First-principles data

RPBE predicts that hafnium titanium silicide (HfTi7Si8) (Pm) (+1% uniaxial strain along [010]) has a DOS near E_F (about ±0.4 eV) of 0.403 states/eV per atom.
PET-OMat-S (machine-learned potential) predicts that magnesium gallium selenide (MgGa2Se4) (I-42m) has a Hill-averaged shear modulus G_H of 19.41 GPa, a modulus of elasticity (Hill average) of 49.15 GPa, an elastic stiffness constant C11 of 56.36 GPa, an elastic stiffness constant C12 of 37.33 GPa, an elastic stiffness constant C13 of 21.56 GPa and an elastic stiffness constant C33 of 47.41 GPa.
MACE-MPA-0 (machine-learned potential) gives yttrium lutetium tantalum oxide (YLuTa2O8) (P2) a lowest q = 0 optical phonon frequency ν_opt (minus sign if imaginary) of 56.74 1/cm.
CHGNet 0.3.0 (machine-learned potential) predicts that α-Pt2Si (+1% uniaxial strain along [001]) has a lowest q = 0 optical phonon frequency ν_opt (minus sign if imaginary) of 73.67 1/cm.
LDA (VWN) gives barium zinc nitride (Ba2ZnN2) (I4/mmm) (-3% biaxial strain in the (100) plane) a calculated bandgap of 0.17 eV.
PBEsol predicts that rutile TiO2 (P42/mnm) has a relative energy E_rel (reference: P6222 structure) of -106.2 meV/atom.
Stillinger-Weber (force field) gives HgCdSTe (R3m) (at 1 GPa) (remark: without LO-TO splitting) a highest phonon wavenumber at q = 0 (without LO–TO splitting) of 335 1/cm.
CHGNet 0.3.0 (machine-learned potential) gives nickel oxide (NiO) (R-3m) a cell volume per atom of 9.4 Å^3/atom. Experimentally, NiO (Fm-3m) has a volume of 9.12 Å³/atom (diffraction).
rSCAN predicts that Ni2CuIn3 (Cmmm) (on the lattice of Ni2AuIn3) has a DOS near E_F (about ±0.2 eV) of 0.486 states/eV per atom.
Tersoff (force field) gives 8H-SiC (P63mc) (+0.75% biaxial strain in the (0001) plane) an E_strained − E_unstrained of 2.131 meV/atom and an avg. in-plane stress (+ = tension) of 4.327 GPa.
SevenNet-l3i5 (machine-learned potential) predicts that LiAg2Tl (I4/mmm) (remark: without LO-TO splitting) has a highest phonon wavenumber at q = 0 (without LO–TO splitting) of 257 1/cm.
r²SCAN predicts that rock-salt MgTe (+1.5% biaxial strain in the (001) plane, other dimensions held) has an E_strained − E_unstrained of 3.908 meV/atom and an avg. in-plane stress (+ = tension) of 1.679 GPa.